DFT results

Within GGA-PBE, ScInN2 (R-3m) is found to have a calculated band gap of 1.89 eV. Within GGA-PBEsol, Al4Cu (001) (No. 71) (film thickness 14.0 Å) is found to have a calculated band gap of 0.00 eV. A 2D form of BiSbTe3 (No. 10) (2-layer) was studied in HSE06@PBE, where its calculated band gap equals 0.69 eV. The (010) surface of sinoite (disilicon dinitride oxide) (film thickness 8.3 Å) was studied in GGA-PBE, where its calculated band gap equals 2.93 eV. Within r²SCAN, a sheet of TaMoTe3Se is found to have a calculated band gap of 0.00 eV. Within DFT-LDA, HP3-silicon disulfide is found to have a calculated band gap of 2.64 eV. SnSi3 (11-20) (No. 160) (8.1 Å thick hydrogen-passivated film) was studied in HSEsol, where its calculated band gap equals 1.71 eV. Cd2SeTe (11-20) (No. 156) (film thickness 8.9 Å) was studied in HSE06@PBE, where its calculated band gap equals 2.17 eV. Within r²SCAN, the (10-10) surface of palladosilicide (palladium silicide) (film thickness 22.4 Å) is found to have a calculated band gap of 0.00 eV. Experiment gives bulk Pd2Si (P-62m) a band gap of 0 eV (a metal, no gap). Within PBE0@PBE, Bi3Ca8SbO2 (No. 38) is found to have a calculated band gap of 2.30 eV. CdZnMg4O6 (No. 6) was studied in DFT-LDA, where its calculated band gap equals 2.43 eV. Within HSE, GeSb2Se4 (No. 160) (remark: doubtful: the step to a band edge, which was taken from another method's bands, may not hold here) is found to have a calculated band gap of 0.34 eV. α-PtO2 (P-3m1) was studied in GGA-PBE, where its calculated band gap equals 1.26 eV. As measured, PtO2 (P-3m1) has a band gap of 1.8 eV (nanostructure, quoted from Jin et al.). Within HSE06@PBE, β-germanium nitride (0001) (No. 176) (film thickness 4.7 Å) is found to have a calculated band gap of 1.35 eV. Within GGA-PBE, hexagonal tungsten disilicide is found to have a calculated band gap of 0.00 eV. In experiments on WSi2 (hexagonal, P6222), the band gap is 0.4 eV (film, thermal gap from intrinsic region above 800 K, metastable phase, sheet resistivity vs temperature). Within DFT-LDA, In2AlGaSn8P4 (P-6m2) is found to have a calculated band gap of 0.00 eV. Within BLYP, NaCl-type scandium bismuthide (001) (film thickness 14.9 Å) is found to have a calculated band gap of 0.00 eV. Within PBE+D3(BJ), ZrHf3S8 (No. 10) is found to have a calculated band gap of 0.76 eV. Within GGA-PBE, SnSiO4 (110) (No. 141) (film thickness 9.3 Å) is found to have a calculated band gap of 1.75 eV. CrWN2 (No. 146) was studied in GGA-PBEsol, where its calculated band gap equals 0.00 eV. Within SCAN, CdAg3 (Pm-3m) is found to have a calculated band gap of 0.00 eV. The (010) surface of Zn3SSeTe (Cm) (8.2 Å film) was studied in DFT-LDA, where its calculated band gap equals 1.86 eV. pyrite-type nickel disulfide (001) (film thickness 5.5 Å) was studied in r²SCAN, where its calculated band gap equals 0.00 eV. In the lab, bulk NiS2 (Pa-3) shows a band gap of 0.27 eV. Within HSE06@PBE, a 2D form of GaInSeTe (No. 160) (1-layer slab) is found to have a calculated band gap of 2.37 eV. A sheet of SnSb2Se2Te2 (R3m) (1 layer) was studied in LAK, where its calculated band gap equals 0.59 eV. Within HSE, AgTaO3 (R-3c) is found to have a calculated band gap of 3.26 eV. The (11-20) surface of akimotoite (magnesium metasilicate) (No. 148) (film thickness 7.1 Å) was studied in DFT-LDA, where its calculated band gap equals 3.57 eV. When bulk MgSiO3 (enstatite, Pbca) is measured, the band gap is 8.8 eV (300 K, normal-incidence specular reflectance). Within GGA-PBEsol, CuPt-ordered Ga2PAs (11-20) (No. 160) (film thickness 7.8 Å) is found to have a calculated band gap of 1.01 eV. Measurements on bulk GaP0.5As0.5 (alloy, F-43m) find a band gap of 2.05 eV. Ti2ZrHfO8 (No. 6) was studied in GGA-PBEsol, where its calculated band gap equals 2.79 eV. The (11-20) surface of MgZnSe2 (R3m) (16.6 Å film) was studied in DFT-LDA, where its calculated band gap equals 1.70 eV. A sheet of ScAlSTe2 was studied in GGA-PBEsol, where its calculated band gap equals 0.00 eV. Within HSEsol, a 2D form of In2TeSe (No. 31) (2-layer) is found to have a calculated band gap of 1.56 eV.